Calculated properties

Q: What does DFT-HSE06 give for a (001) slab of In₄RuLa (thickness t ≈ 15 Å (ordered-cell indices))?
A: The computed band gap is 0.0 eV.

Q: What does DFT-HSE06 give for RhCoNb₆ (Pm3̄)?
A: The computed band gap is 0.0 eV.

Task: estimate the HSE06@PBE result for Al₅PSbAs₃ (Cm).
Answer: computed band gap 1.4 eV

Q: What does DFT (LDA) give for the (10-10) surface of Y6AlTe2 (P-62m) (14.2 Å film)?
A: The computed band gap is 0.0 eV.

In the lab, Pb2SnSe3 (alloy, Fm-3m) shows a band gap of 0.1 eV (film, doped, 2 K, infrared Landau-level magneto-spectroscopy).
Task: estimate the DFT-PBEsol result for Pb2SnSe3 (C2/m).
Answer: computed band gap 0.0 eV

Task: estimate the DFT-r2SCAN result for the (110) surface of V2MoSi (Ama2) (7.7 Å film).
Answer: computed band gap 0.0 eV

When bulk SnSe (orthorhombic (GeS-type, Pnma)) is measured, the band gap is 0.89 eV (single crystal, 300 K, optical absorption).
Q: What does DFT-r2SCAN give for the (110) surface of rock-salt SnSe (Fm-3m) (14.7 Å film)?
A: The computed band gap is 0.0 eV.

Q: What does OFR2 give for GaZnAu₂La (I4̄m2)?
A: The computed band gap is 0.0 eV.

Task: estimate the r²SCAN+SOC result for the Pt₂HfScSr (100) surface (I4̄m2) (9.1 Å slab).
Answer: computed band gap 0.0 eV

Q: What does r²SCAN+rVV10 give for the ZnNiIrBa (112̄0) surface (R3m) (8.5 Å slab)?
A: The computed band gap is 0.0 eV.

Task: estimate the mBEEF result for the YLaSeS (112̄0) surface (R3m) (4.0 Å slab).
Answer: computed band gap 0.0 eV

Task: estimate the DFT-HSE06 result for the NbZrHf₂N₄ (100) surface (I4̄m2) (6.7 Å slab).
Answer: computed band gap 0.0 eV

Task: estimate the DFT (LDA) result for a (101) film of Sc2Sb (about 7 Å thick, with Lu for the outermost Sc).
Answer: computed band gap 0.0 eV

Task: estimate the HSE06+D3(BJ) result for PtSn₄S₅Se₅ (Cm).
Answer: computed band gap 1.5 eV

Q: What does DFT-r2SCAN give for the (100) surface of ruthenium monoboride (RuB) (Immm) (7.2 Å slab)?
A: The computed band gap is 0.0 eV.

Q: What does HISS give for the CaBa₈ (110) surface (I4/mmm) (9.0 Å slab)?
A: The computed band gap is 0.0 eV.

Task: estimate the DFT-r2SCAN result for the Al₆CuNi₂Rh₃ (001) surface (C2/m) (6.2 Å slab).
Answer: computed band gap 0.0 eV

Task: estimate the DFT-PBEsol result for ordered K₀.₅Na₂.₅P (P6̄m2) (remark: doubtful: the gap is so narrow that the bands may be crossed or inverted).
Answer: computed band gap 0.1 eV

Task: estimate the DFT-PBEsol result for the InAu₂Mg₃ (110) surface (P4/mmm) (9.4 Å slab).
Answer: computed band gap 0.0 eV

When bulk InP (F-43m) is measured, the band gap is 1.3 eV (300 K).
Task: estimate the DFT-r2SCAN result for the zinc blende indium phosphide (110) surface (F4̄3m) (18.7 Å slab).
Answer: computed band gap 1.3 eV

Task: estimate the HISS result for the Ni₂PtTi₂ (100) surface (P4/mbm) (13.4 Å slab).
Answer: computed band gap 0.0 eV

Q: What does DFT-HSE06 give for AuNb₃Ta₂ (Cmmm)?
A: The computed band gap is 0.0 eV.

Q: What does DFT-HSE06 give for the (11-20) surface of FrYO2 (P63/mmc) (5.3 Å film)?
A: The computed band gap is 2.3 eV.

Task: estimate the HISS result for the AuRu₂Y₃ (110) surface (P4/mmm) (7.2 Å slab).
Answer: computed band gap 0.0 eV

Q: What does DFT-HSE06 give for CdPb₂SSe₂ (C2)?
A: The computed band gap is 0.9 eV.

Task: estimate the DFT-HSE06 result for a (100) slab of Sn₂InPdBa (roughly 10 angstroms thick, using the ordered phase's crystallographic axes, outermost indium atoms replaced by gallium).
Answer: computed band gap 0.0 eV

Task: estimate the HISS result for Ag₂SiSe₃ (Cmc2₁).
Answer: computed band gap 2.0 eV

Task: estimate the HISS result for the Al₂Mo₃Ti₃ (101̄0) surface (R32) (6.1 Å slab).
Answer: computed band gap 0.0 eV

Task: estimate the AM05 result for Au₃Ba₆AsP₂ (Immm).
Answer: computed band gap 0.5 eV

Q: What does DFT-HSE06 give for the (001) surface of Tl2TeCl2Br4 (C2/m) (12.1 Å film)?
A: The computed band gap is 2.9 eV.

Q: What does DFT-HSE06 give for AgCuLi₂Sr₂O₄ (C2)?
A: The computed band gap is 3.3 eV.

Task: estimate the DFT-HSE06 result for a (010) film of Mg2PtAg3O6 (about 14 Å thick ({11-20} on the underlying hexagonal axes)).
Answer: computed band gap 0.0 eV